Calculated properties

## Cd4 Hg1 Se1 Te4 (#82), uniaxially strained by +1.2% along [110]
r2SCAN results
average volume per atom: 34.0 A^3/atom

## Mg1 N1 Zr3 (#47), (100) plane strained biaxially by -3.6%
LDA results
average volume per atom: 17.3 A^3/atom

## Cd2 Ge1 N4 Si1 (#82)
PET-OMat-S (machine-learned potential) results
average volume per atom: 12.8 A^3/atom

## Cd2 Hg3 S5 (#160)
PET-MAD-S 1.6+D3(BJ) (machine-learned potential) results
average volume per atom: 25.4 A^3/atom

## ilmenite MgTiO3
CHGNet 0.3.0 (machine-learned potential) results
average volume per atom: 10.5 A^3/atom
measured: volume = 10.25 Å³/atom (diffraction)

## As1 In1 O4 (#63)
PET-OMAD-S (machine-learned potential) results
average volume per atom: 13.3 A^3/atom

## H-phase Ti2AlN, uniaxially strained by -2% along [1-100]
PBEsol results
average volume per atom: 12.7 A^3/atom

## orthorhombic SiS2 (#72), uniaxially strained by -1.5% along [100]
HSE06+D3 results
average volume per atom: 25.9 A^3/atom
measured: unstrained SiS2 (Ibam): volume = 24.65 Å³/atom (diffraction)

## KLiZnTe2 (P3m1)
LAK results
average volume per atom: 30.5 A^3/atom

## Al1 In3 Sb4 (#160)
PBEsol results
average volume per atom: 33.2 A^3/atom

## Al3 Ru2 Ta1 (#99)
r2SCAN results
average volume per atom: 14.4 A^3/atom

## AgAlSe2 (P3m1), -0.5% biaxial strain in the (0001) plane
OFR2 results
average volume per atom: 20.8 A^3/atom
measured: unstrained AgAlSe2 (I-42d): volume = 23.83 Å³/atom (diffraction)